Formula, Symmetry, System, Method, Cell volume per atom [Å^3/atom], expt.
Ni2AgIn, P4/mmm, -, r2SCAN, 14, -
ordered AlP0.75Sb0.25, #38, -1% uniaxial strain parallel to [100], PBEsol, 22, -
CaCu2P2, #164, -, PET-OMAD-S (machine-learned potential), 17, -
Cu2HgPbTe4, #121, -, r2SCAN, 31, -
Zn2SnTe4, #111, -, HISS+SOC, 32, -
fluorite-type CoSi2, -, +2% biaxial strain parallel to (110), r2SCAN, 13, unstrained CoSi2 (Fm-3m): volume = 12.87 Å³/atom (diffraction)
Al4AsS3, #139, +1.2% uniaxial strain parallel to [001], TM, 17, -
Mg3N2, #167, -, SevenNet-0 (machine-learned potential), 12, -
titanite-type CaGe2O5, #15, +2% biaxial strain parallel to (001), r2SCAN, 12, unstrained CaGe2O5 (P1): volume = 11.28 Å³/atom (diffraction)
Pt5Au4, #139, -, r2SCAN, 16, -
ordered CdSe0.75Te0.25, #166, -, PBEsol, 23, -
ZrMoSe4, #187, -, rVV10, 24, -
ZrRhPdAu, Pmmm, -, r2SCAN, 16, -
Ba2Sr2CaO5, Cm, -, PBEsol, 18, -
ilmenite-type CoTiO3, -, -, PBEsol, 10, volume = 10.31 Å³/atom (diffraction)
Ta2GaC, #160, -, HSE06, 14, -
BaMgGe, #62, -, SevenNet-0 (machine-learned potential), 30, BaMgGe (P4/nmm): volume = 28.42 Å³/atom (diffraction)
BaRh2Sb2, I4/mmm, -, PBEsol, 24, -
Ti2Nb2Ru, R-3m, -, PBEsol, 16, -
Hg3Al3S3IBr2, #157, -, SOGGA, 27, -
Cd2ZnSTe2, Imm2, -, Stillinger-Weber (force field), 29, -
MgCu2GeSe4, #121, -, N12, 22, -
CuGeSiP3, #8, -, HSE06, 19, -
CuAgZnTiS4, I-4, -, PBEsol, 20, -
SiGeN2O, #4, -, MS1, 13, -
MoPt3Al2, P4/mmm, -, PBEsol, 14, -
Y2O2Te, #139, +0.8% uniaxial strain parallel to [100], r2SCAN, 19, -
Y5ScSe3S3, #8, -, r2SCAN, 22, -
Ba2AuIn3, Cm, at 2 GPa, PBEsol, 28, -
TaWTiRu, #216, -, LDA, 15, -
TlHI2, #15, -, rVV10, 37, -
ordered Mg0.25Zn0.75Se, #115, -, SevenNet-l3i5 (machine-learned potential), 24, -